1. MnS2 [Pnnm], -1.5% uniaxial strain along [100]: SevenNet-l3i5 (machine-learned potential) volume 14.1 Å³ per atom [measured: unstrained MnS2 (Pa-3): volume 18.76 Å³/atom (diffraction)]
2. Fe2Co2Pd3Ni [P2/m, monoclinic]: DFT (r2SCAN) net magnetic moment 1.50 μB per atom
3. NaGdO2 [I41/amd, tetragonal], +3% (001) biaxial strain: DFT (PBEsol) net magnetic moment 1.75 μB per atom
4. Hf2SnGeO8 [Cmmm, orthorhombic], -0.5% (001) biaxial strain: DFT (PBEsol) lattice constant a 6.611 Å, lattice constant b 6.670 Å, lattice constant c 6.265 Å, density 8.130 g/cm³, mean distance to the nearest neighbour 1.973 Å, shortest distance from Sn to its first shell of neighbours 2.026 Å
5. CaF2-type platinum dialuminide: LDA+SOC density of states within about 0.2 eV of the Fermi level 0.391 states/eV per atom, mean Fermi velocity 9.521 10⁵ m/s
6. Ni2AlO4 [I41/amd, tetragonal]: DFT (PBE) (remark: not the ground state) largest spin moment on one atom 1.232 μB
7. β-gallium(II) sulfide [P63/mmc, hexagonal], +1.6% (0001) biaxial strain: r²SCAN+D3(BJ) calculated smallest direct gap 1.753 eV [measured: unstrained GaS (P63/mmc): smallest direct gap 3.05 eV]
8. Al8Te2Se3S3 [Cm, monoclinic]: r²SCAN+D3(BJ) shortest distance from Al to its first shell of neighbours 2.346 Å, longest distance from Al to its first shell of neighbours 2.623 Å
9. Hf2TiSnS8, two-dimensional structure, uniaxial ΔL/L_0 = +1.5% along the in-plane direction orthogonal to a shortest lattice vector: DFT (PBEsol) calculated smallest direct gap 0.871 eV
10. Sn4S7Te [R3m, rhombohedral], +2% (0001) biaxial strain, out-of-plane dimension fixed: DFT (PBEsol) energy relative to the unstrained cell 4.665 meV/atom, mean in-plane stress, positive in tension 1.698 GPa
11. ThGa2 [P6/mmm], -1.5% biaxial strain in the (0001) plane: DFT (PBEsol) calculated band gap 0.00 eV [measured: unstrained ThGa2 (Cc type, tetragonal, I41/amd): band gap 0 eV (a metal, no gap)]
12. InGaSe2, two-dimensional structure: HSE06@PBE (remark: doubtful) electron affinity 3.84 eV